Computed values

According to r2SCAN+rVV10, PS3Te [P2_1/c, #14] has an in-plane me* of 2.1 m₀, a density-of-states mass of conduction electrons of 2.5 m₀, a Nc at room temperature of 1e+20 per cm³, an energy separation to the next conduction band of 0.00 eV, a hole mass of 1.9 m₀ and an in-plane hole effective mass m*h,∥ of 1.7 m₀.
At the r2SCAN+rVV10 level, Cl4CuLi [P2_1/c, #14] shows an in-plane me* of 2.0 m₀, a density-of-states mass of conduction electrons of 2.1 m₀, a Nc at room temperature of 7.8e+19 per cm³, an energy separation to the next conduction band of 0.31 eV, a hole mass of 3.8 m₀ and an in-plane hole effective mass m*h,∥ of 4.9 m₀.
At the r2SCAN+U+rVV10 level, Bi2F8Ni [C2/m, #12] shows an in-plane me* of 19 m₀, a density-of-states mass of conduction electrons of 15 m₀, a Nc at room temperature of 1.4e+21 per cm³, a splitting between the lowest CB and the next like-spin CB of 0.04 eV, a hole mass of 6.6 m₀ and an in-plane hole effective mass m*h,∥ of 4.8 m₀.
According to r2SCAN+rVV10, rhodium tribromide [C2/m, #12] has an in-plane me* of 2.0 m₀, a density-of-states mass of conduction electrons of 2.3 m₀, a Nc at room temperature of 9e+19 per cm³, an energy separation to the next conduction band of 0.04 eV, a hole mass of 2.0 m₀ and an in-plane hole effective mass m*h,∥ of 1.7 m₀.
At the r2SCAN+rVV10 level, As2HO6P [P2_1/c, #14] shows an in-plane me* of 2.1 m₀, a density-of-states mass of conduction electrons of 2.3 m₀, a Nc at room temperature of 9e+19 per cm³, an energy separation to the next conduction band of 0.00 eV, a hole mass of 1.9 m₀ and an in-plane hole effective mass m*h,∥ of 2.3 m₀.
At the r2SCAN+U+rVV10 level, Mg2VBr6 [C2/m] shows an in-plane me* of 3.4 m₀, a density-of-states mass of conduction electrons of 10 m₀, a Nc at room temperature of 8.5e+20 per cm³, a splitting between the lowest CB and the next like-spin CB of 0.01 eV, a hole mass of 13 m₀ and an in-plane hole effective mass m*h,∥ of 9.2 m₀.
At the r2SCAN+rVV10 level, KMo2O2F9 [P2/c] shows an in-plane me* of 14 m₀, a density-of-states mass of conduction electrons of 17 m₀, a Nc at room temperature of 1.7e+21 per cm³, an energy separation to the next conduction band of 0.00 eV, a hole mass of 15 m₀ and an in-plane hole effective mass m*h,∥ of 13 m₀.
At the r2SCAN+rVV10 level, Br3CeCl [C2/m, #12] shows an in-plane me* of 44 m₀, a density-of-states mass of conduction electrons of 41 m₀, a Nc at room temperature of 6.5e+21 per cm³, an energy separation to the next conduction band of 0.00 eV, a hole mass of 2.6 m₀ and an in-plane hole effective mass m*h,∥ of 2.2 m₀.
At the r2SCAN+rVV10 level, Ca(N3)2·2H2O [P2_1/c, #14] shows an in-plane me* of 5.4 m₀, a density-of-states mass of conduction electrons of 9.1 m₀, a Nc at room temperature of 6.9e+20 per cm³, an energy separation to the next conduction band of 0.00 eV, a hole mass of 5.1 m₀ and an in-plane hole effective mass m*h,∥ of 3.5 m₀.
At the r2SCAN+rVV10 level, KHSe3 [P-1] shows an in-plane me* of 0.42 m₀, a density-of-states mass of conduction electrons of 1.5 m₀, a Nc at room temperature of 4.5e+19 per cm³, an energy separation to the next conduction band of 0.96 eV, a hole mass of 2.2 m₀ and an in-plane hole effective mass m*h,∥ of 2.9 m₀.
At the r2SCAN+rVV10 level, yttrium(III) chloride [C2/m, #12] shows an in-plane me* of 1.4 m₀, a density-of-states mass of conduction electrons of 2.1 m₀, a Nc at room temperature of 7.6e+19 per cm³, an energy separation to the next conduction band of 0.06 eV, a hole mass of 2.0 m₀ and an in-plane hole effective mass m*h,∥ of 5.0 m₀.
According to r2SCAN+rVV10, Mg(BF4)2 [C2/m] has an in-plane me* of 0.62 m₀, a density-of-states mass of conduction electrons of 0.63 m₀, a Nc at room temperature of 1.3e+19 per cm³, an energy separation to the next conduction band of 3.97 eV, a hole mass of 9.8 m₀ and an in-plane hole effective mass m*h,∥ of 9.3 m₀.
At the r2SCAN+rVV10 level, C26H22Bi2Br6S4 [P-1] shows an in-plane me* of 0.99 m₀, a density-of-states mass of conduction electrons of 2.6 m₀, a Nc at room temperature of 1e+20 per cm³, an energy separation to the next conduction band of 0.17 eV, a hole mass of 7.2 m₀ and an in-plane hole effective mass m*h,∥ of 4.8 m₀.
At the r2SCAN+rVV10 level, C9H6N3O7Tb [P-1, #2] shows an in-plane me* of 4.5 m₀, a density-of-states mass of conduction electrons of 5.6 m₀, a Nc at room temperature of 3.3e+20 per cm³, an energy separation to the next conduction band of 0.17 eV, a hole mass of 9.7 m₀ and an in-plane hole effective mass m*h,∥ of 16 m₀.
According to r2SCAN+rVV10, Br4CaEu [P2/m, #10] has an in-plane me* of 0.64 m₀, a density-of-states mass of conduction electrons of 0.80 m₀, a Nc at room temperature of 1.8e+19 per cm³, a splitting between the lowest CB and the next like-spin CB of 0.13 eV, an opposite-spin CB edge relative to the overall CB minimum of 0.31 eV and a hole mass of 27 m₀.
According to r2SCAN+rVV10, AlSbO3 [P212121] has an in-plane me* of 1.8 m₀, a density-of-states mass of conduction electrons of 3.0 m₀, a Nc at room temperature of 1.3e+20 per cm³, an energy separation to the next conduction band of 0.00 eV, a hole mass of 5.1 m₀ and an in-plane hole effective mass m*h,∥ of 5.3 m₀.
According to r2SCAN+rVV10, C5H4MgN2O5 [P2_1, #4] has an in-plane me* of 9.0 m₀, a density-of-states mass of conduction electrons of 12 m₀, a Nc at room temperature of 1.1e+21 per cm³, an energy separation to the next conduction band of 0.00 eV, a hole mass of 8.5 m₀ and an in-plane hole effective mass m*h,∥ of 7.0 m₀.
According to r2SCAN+rVV10, C15H12Ag2N4O6S [P-1, #2] has an in-plane me* of 5.6 m₀, a density-of-states mass of conduction electrons of 8.0 m₀, a Nc at room temperature of 5.7e+20 per cm³, an energy separation to the next conduction band of 0.16 eV, a hole mass of 8.6 m₀ and an in-plane hole effective mass m*h,∥ of 5.8 m₀.
At the r2SCAN+rVV10 level, InSbSe3 [Cmc2_1, #36] shows an in-plane me* of 0.30 m₀, a density-of-states mass of conduction electrons of 0.50 m₀, a Nc at room temperature of 8.8e+18 per cm³, an energy separation to the next conduction band of 0.46 eV, a hole mass of 0.47 m₀ and an in-plane hole effective mass m*h,∥ of 0.35 m₀.
According to r2SCAN+rVV10, Br12Ca5Mg [C2/m, #12] has an in-plane me* of 0.80 m₀, a density-of-states mass of conduction electrons of 3.5 m₀, a Nc at room temperature of 1.7e+20 per cm³, an energy separation to the next conduction band of 0.07 eV, a hole mass of 1.2 m₀ and an in-plane hole effective mass m*h,∥ of 2.8 m₀.
According to r2SCAN+rVV10, germanium monosulfide [Imm2, #44] has an in-plane me* of 0.57 m₀, a density-of-states mass of conduction electrons of 0.40 m₀, a Nc at room temperature of 6.3e+18 per cm³, an energy separation to the next conduction band of 2.18 eV, a hole mass of 0.59 m₀ and an in-plane hole effective mass m*h,∥ of 0.62 m₀. Measurements on GeS (orthorhombic layered, Pnma) find a hole mass of 1.59 m_e (along b, 77 K, ARPES).
At the r2SCAN+rVV10 level, BrI2Pu [Immm, #71] shows an in-plane me* of 4.0 m₀, a density-of-states mass of conduction electrons of 9.6 m₀, a Nc at room temperature of 7.4e+20 per cm³, a splitting between the lowest CB and the next like-spin CB of 0.00 eV, an opposite-spin CB edge relative to the overall CB minimum of 1.70 eV and a hole mass of 4.9 m₀.
At the r2SCAN+rVV10 level, CdCl8Y2 [C2/m, #12] shows an in-plane me* of 1.6 m₀, a density-of-states mass of conduction electrons of 3.4 m₀, a Nc at room temperature of 1.6e+20 per cm³, an energy separation to the next conduction band of 0.02 eV, a hole mass of 2.7 m₀ and an in-plane hole effective mass m*h,∥ of 2.0 m₀.
According to r2SCAN+rVV10, C8H22I4N2Pb [P21/c] has an in-plane me* of 0.31 m₀, a density-of-states mass of conduction electrons of 0.92 m₀, a Nc at room temperature of 2.2e+19 per cm³, an energy separation to the next conduction band of 0.27 eV, a hole mass of 0.66 m₀ and an in-plane hole effective mass m*h,∥ of 0.44 m₀.